Hg2 S1 Te1 in R3m was studied in DFT (r2SCAN), where its density ρ equals 7.575 g/cc, its average distance from each atom to its closest neighbor equals 2.656 Å, its lattice constant a equals 4.422 Å, its cell length c equals 65.33 Å and its avg. NN distance at the Hg site (4 neighbors) equals 2.718 Å. PtNiAl2 in I-4m2 was studied in MS-PBEl, where its E_form equals -0.8 eV atom⁻¹. Within DFT-PBEsol, In6 Mo1 O12 in R-3 is found to have an average volume per atom of 12 Å3/atom. Within DFT-PBEsol, Ba1 Ca4 Se2 Te3 in Cm (biaxial ε∥ = +2.4%, (010) plane) (remark: doubtful) is found to have an electron effective mass of 0.37 m0. Cd4SSe2Te in Amm2 was studied in hybrid DFT (HSE06), where its average volume per atom equals 30 Å3/atom. S1 Se3 Sn2 in Cm was studied in r2SCAN0, where its theoretical E_gap equals 3.3 eV. Ca2 S1 Sb2 Sr2 in I4/mmm (sheared by +6.75% between the [001] and [110] axes) was studied in MS-PBEl, where its theoretical minimum direct band gap equals 1.424 eV. Within r2SCAN+D3(BJ), Al4SnGeTe2 in I-4 (+2.4% uniaxial strain along [110], other dimensions held) is found to have a theoretical minimum direct band gap of 1.112 eV. Within DFT (r2SCAN), Hf3GaC in Pm-3m is found to have a density ρ of 11.80 g/cc, an average distance from each atom to its closest neighbor of 2.398 Å, a lattice constant a of 4.429 Å and an avg. NN distance at the Hf site (2 neighbors) of 2.214 Å. Co3 Ni3 Ru1 in R3m (biaxial ε∥ = +0.75%, (0001) plane) was studied in DFT (r2SCAN), where its out-of-plane strain normal to (0001) equals -0.424 %. Ga1 In2 P3 in C2/m was studied in DFT-PBEsol, where its power reflection coefficient at 589 nm equals 50.72 %, its refractive index n (λ = 589 nm) equals 4.117, its optical extinction coefficient at a wavelength of 589 nm equals 2.689, its refractive index n (λ = 193 nm) equals 1.010 and its optical extinction coefficient at a wavelength of 193 nm equals 2.301. Within DFT (r2SCAN), Ga2 Ge1 Ni12 Ta1 in I4/mmm is found to have a density ρ of 10.08 g/cc, an average distance from each atom to its closest neighbor of 2.486 Å, a lattice constant a of 5.067 Å, a cell length c of 14.08 Å and an avg. NN distance at the Ge site (12 neighbors) of 2.510 Å. Ga1 Li2 Rh1 Sc4 in R-3m was studied in DFT-PBEsol, where its density of states N(E) averaged over approximately EF ± 0.2 eV equals 0.758 states/eV per atom. Within vdW-DF3-opt2, Cs2NaP in P63/mmc is found to have an electron effective mass of 0.15 m0. Within DFT-PBEsol, Ca3 Nd1 Pd4 in P4/mmm is found to have a density ρ of 6.745 g/cc, an average distance from each atom to its closest neighbor of 3.003 Å, a lattice constant a of 3.487 Å, a cell length c of 13.97 Å and an avg. NN distance at the Nd site (8 neighbors) of 3.001 Å. Within OFR2, Cl3 O1 P1 in Pmn21 (at p = 4.5 GPa) is found to have an absorption edge at α = 10 μm⁻¹ of 5.555 eV, a power reflection coefficient at 589 nm of 9.194 %, a refractive index n (λ = 589 nm) of 1.870, an optical extinction coefficient at a wavelength of 589 nm of 0.000, a refractive index n (λ = 193 nm) of 2.289 and an optical extinction coefficient at a wavelength of 193 nm of 0.490. Within DFT-PBEsol, KZnInCl6 in P312 is found to have a theoretical minimum direct band gap of 3.712 eV. Within MS-B86bl, Nb1 Pd1 Ta1 in P4/nmm is found to have a density of states N(E) averaged over approximately EF ± 0.2 eV of 0.762 states/eV per atom. Cd1 S1 Se1 Zn1 in R3m was studied in PBE0, where its theoretical E_gap equals 2.5 eV. As measured, Cd0.5Zn0.5S0.5Se0.5 (wurtzite, P63mc) has a band gap of 2.43 eV (film, 300 K, optical transmission). Ag2 Pd3 in P4/mmm (biaxial ε∥ = +1%, (001) plane) was studied in PET-OMat-S (machine-learned potential), where its strain energy equals 0.983 meV atom⁻¹ and its mean in-plane normal stress in the tension-positive convention equals 0.905 GPa. Within hybrid DFT (HSE06), Co2 In1 Mn1 in Fm-3m (remark: doubtful) is found to have an E_form of -0.2 eV atom⁻¹. Cd4 Hg1 Mg1 Se4 Te2 in Pmm2 (at p = 4.5 GPa) was studied in optB88-vdW (remark: doubtful: the cell isn't fully relaxed), where its average volume per atom equals 29 Å3/atom. Within MACE-MPA-0 (machine-learned potential), Mg2Pt2ZnIn in P-4m2 (at 4 GPa) is found to have an average volume per atom of 19 Å3/atom. V9Nb2 in C2/m (at 3 GPa) was studied in DFT (LDA), where its theoretical E_gap equals 0.0 eV.